First-principles data

Sr2ZrSnO6 (Fm-3m) by HSE06@PBE → calculated band-gap energy 5.96 eV
ordered ZnIn0.5Al1.5O4 (R-3m), on the lattice of Zn2GaAl3O8 by GGA-PBEsol → calculated band-gap energy 3.15 eV
ZrGe3O8 (C222) by r2SCAN0 → calculated band-gap energy 5.54 eV
tetragonal rutile tin(IV) oxide, started as Pnnm by PBE0@PBE → calculated band-gap energy 3.48 eV; vs measured: band gap 3.6 eV (bulk)
Ga2YBN4 (P3m1) by r2SCANh → calculated band-gap energy 2.27 eV
W4MoCAs4 (P3m1), -2.25% biaxial strain in the (11-20) plane, other dimensions held by r2SCAN meta-GGA → calculated band-gap energy 0.00 eV
rock-salt rubidium chloride, -3% biaxial strain in the (001) plane by HSE06 hybrid DFT → calculated band-gap energy 6.41 eV; vs measured: unstrained RbCl (Fm-3m): band gap 8.3 eV
WSSe (P-6m2), at 4.5 GPa by HSE06@PBE → calculated band-gap energy 0.75 eV; vs measured: WSSe (P3m1): optical gap 1.9 eV (film, 1 layer, 0 K, photoluminescence)
ordered Ga0.5Al0.5As (P3m1) by GGA-PBEsol → calculated band-gap energy 0.70 eV
Si5C3 (Pm) by AM05 → calculated band-gap energy 0.00 eV
anatase hafnium(IV) oxide (I4_1/amd) by GW (G0W0 from PBE) → calculated band-gap energy 6.28 eV; vs measured: HfO2 (phase not stated): band gap 5.8 eV (approximate)
Ta5SbAs3 (Cm), +1% biaxial strain in the (001) plane by r2SCAN meta-GGA → calculated band-gap energy 0.00 eV
ZrNF (F-43m), +0.5% uniaxial strain along [001] by GW (G0W0 from PBE) → calculated band-gap energy 4.38 eV
LaYAl2O6 (R32), +3.6% uniaxial strain along [11-20], other dimensions held by PBE0+D3(BJ)-ATM (remark: doubtful: the cells may differ in a second way, such as a distortion that only some of them made, so their differences needn't come from the stated change) → calculated band-gap energy 6.62 eV
Ga2SeS, sheet by GGA-PBE → calculated band-gap energy 1.86 eV
HfTiO4 (I-4m2) by HSEsol → calculated band-gap energy 3.76 eV; vs measured: HfTiO4 (orthorhombic, Pbcn): optical gap 3.42 eV (film, as deposited, indirect allowed transition, XPS Hf:Ti 0.48:0.52, optical absorption)
pyrochlore KOs2O6 by GGA-PBEsol → calculated band-gap energy 0.00 eV; vs measured: band gap 0 eV (β-pyrochlore, a metal, no gap)
Au3Sb (P-6m2) by r2SCAN meta-GGA → calculated band-gap energy 0.00 eV
Ga2AsBi (P3m1) by PBE+D3 → calculated band-gap energy 0.00 eV
AgCuAu2Sn2 (Immm), -1% biaxial strain in the (010) plane by vdW-DF-cx (remark: doubtful: it relaxed to a cell whose proportions differ from the given one's by over 8%) → calculated band-gap energy 0.00 eV
wurtzite cadmium(II) telluride (P6_3mc) by GGA-PBE → calculated band-gap energy 0.78 eV; vs measured: CdTe (P63mc): band gap 1.47 eV (film, UV-Vis absorption)
CuAu-ordered In0.5Ga0.5P (P-4m2) by B3LYP → calculated band-gap energy 1.87 eV; vs measured: In0.5Ga0.5P (phase not stated): band gap 1.83 eV (p-type)
Ba3AsPO8 (R3m), +4.5% uniaxial strain along [0001], other dimensions held by GGA-PBE → calculated band-gap energy 3.96 eV
ordered In1.5Ga0.5S3 (R3), +1.5% biaxial strain in the (0001) plane by HSEsol → calculated band-gap energy 1.08 eV
Sr2MnS4 (I4/mmm), +3.6% biaxial strain in the (001) plane, other dimensions held by GGA-PBEsol → calculated band-gap energy 0.00 eV
AlB5N4P2 (Amm2) by r2SCAN+D3(BJ) → calculated band-gap energy 0.00 eV
LaSc2N3 (P-3m1) by PBE+SOC → calculated band-gap energy 0.00 eV
Al2Se2Te (R3m) by optB88-vdW → calculated band-gap energy 0.00 eV
TiSiC2 (Cm), at 3 GPa by HSE06+D3(BJ) → calculated band-gap energy 1.69 eV
Zr4WSi5 (R-3m), at 2 GPa by r2SCAN meta-GGA → calculated band-gap energy 0.00 eV
1T-SnSe2 (P-3m1) by LDA (VWN) → calculated band-gap energy 0.24 eV; vs measured: band gap 0.97 eV (trigonal)
ordered Cd0.25Zn0.75S0.5Te0.5 (Cmm2), +1% biaxial strain in the (010) plane by HSE06@PBE → calculated band-gap energy 1.52 eV